formula	symmetry	system	theory	result	experiment
LiCuO2	C2/m	-	DFT-HSE06	calculated smallest direct gap 2.81 eV; calculated band gap in the presence of spin-orbit coupling 2.32 eV	-
La6GeSi2	Immm	-	DFT-r2SCAN	formation energy per atom -0.60 eV per atom	-
BaZnSn	P4/nmm	-	DFT-r2SCAN	calculated band gap in the presence of spin-orbit coupling 0.00 eV	-
Ca2SnGeN4	Pmn21	-	r²SCAN shifted to the HSE06 gap	refractive index at 589 nm for light polarized along a 2.54; index of refraction for b-polarized light (589 nm) 2.34; c-axis refractive index at 589 nm 2.37	-
2H-strontium cobaltate	-	-	r²SCAN+U	magnetization M 0.20 Bohr magnetons per atom	SrCoO3 (cubic perovskite, Pm-3m): saturation moment per atom = 0.5 μB
ScHfAl	I4mm	-	DFT-r2SCAN	Sc 3d partial density of states at the Fermi level per eV per Sc atom 0.83; Hf 5d partial density of states at the Fermi level per eV per Hf atom 0.80; Al 3p partial density of states at the Fermi level per eV per Al atom 0.30	-
Na3La5Cl18	P-6	-	r²SCAN+rVV10	electron effective mass mn* (density of states) 16 m_e; effective density of states for electrons at T = 300 K 1.7e+21 cm^-3; CB1–CB2 separation 0.02 eV; mh 8.1 m_e; hole DOS mass mdh 11 m_e; NV (300 K) 8.9e+20 cm^-3	-
La4Ni2Pd5	P2/m	-	DFT-r2SCAN	volume-specific absorption cross-section σ_abs/V of a small sphere in H₂O (400–700 nm) 15 μm²/μm³; volume-specific absorption cross-section σ_abs/V of a small sphere in H₂O (700–1350 nm) 6.1 μm²/μm³	-
Ac3MnGa2O9	C2/m	-	r²SCAN+U	cell volume per atom 12.4 Å^3/atom	-
CaMg3Zn8	R3m	-	DFT-r2SCAN	D(EF) 0.25 per eV per atom	-
Na3NpV2Se6	C2/m	237Np Mössbauer spectrum	DFT-r2SCAN	isomeric shift of Np referred to NpAl2 2 mm/s	-
Zr6ZnAl	P4/mmm	-	DFT-r2SCAN	L* (CIELAB colour) 80; a* 1; CIELAB b* 3; metric chroma C*ab 4	-